First-principles data

With B3LYP, we obtain for stibnite (Sb2S3) an average volume per atom of 30.8 Å^3/atom. In experiments on it, the volume is 24.36 Å³/atom (diffraction).

Calculations on beryl (Be3Al2Si6O18) with r2SCAN0 yield a calculated energy gap of 8.44 eV. Experiment gives it a band gap of 8.9 eV (single crystal, 300 K, estimate from VUV reflection and luminescence excitation spectra).

With r2SCANh, we obtain for rhombohedral LiNbO3 (#161) a B0 of 120 GPa. When LiNbO3 (R3c) is measured, the bulk modulus is 114.9 GPa (trigonal, single crystal, 293 K, Hill average of single-crystal constants, adiabatic, resonance).

With optB88-vdW, we obtain for hexagonal Sc3In (P63/mmc) a magnetic moment per atom of 0.35 Bohr magnetons per atom. When it is measured, the net moment is 0.0338 μB/atom (extrapolated to 0 K, by magnetisation measurements).

With optB86b-vdW, we obtain for CsInCl3 (#87) a calculated Eg (direct) of 1.90 eV. Experiment gives it an optical gap of 2.9 eV (charge-ordered distorted double perovskite, 300 K, optical absorbance in diamond anvil cell).

With revPBE, we obtain for B2 TlBr an a-axis lattice constant of 4.159 angstrom. As measured, it has a = 3.97 Å (cubic).

Calculations on alpha-Sn (#227) with vdW-DF3-opt2 yield a C33 of 57.0 GPa, a C44 of 25.8 GPa and a C66 of 25.8 GPa. As measured, Sn (Fd-3m) has a C44 of 36.2 GPa (semiconducting form).

Calculations on Bi2Mo2O9 (P21/c) with DFT (r2SCAN) yield an average volume per atom of 14.8 Å^3/atom. Measurements on it find a volume of 14.81 Å³/atom (diffraction).

With MACE-MPA-0 (a learned potential that was trained on PBE), at its own relaxed structure and not DFT's, we obtain for rock-salt VN (Fm-3m) a formation energy from the elements of -0.98 eV/atom. As measured, VN (Fm-3m) has a formation enthalpy of -217.5 kJ/mol, or -1.127 eV/atom (298 K).

With RPBE, we obtain for SrMgF4 (#4) a formation energy from the elements of -3.59 eV/atom.

With SCAN, we obtain for TlCl (#221) an average volume per atom of 27.8 Å^3/atom. Experiment gives it a volume of 29.68 Å³/atom (diffraction).

With r2SCAN+rVV10, we obtain for joegoldsteinite (MnCr2S4) an a-axis lattice constant of 10.065 angstrom. Experimentally, MnCr2S4 (Fd-3m) has a = 10.129 Å (spinel).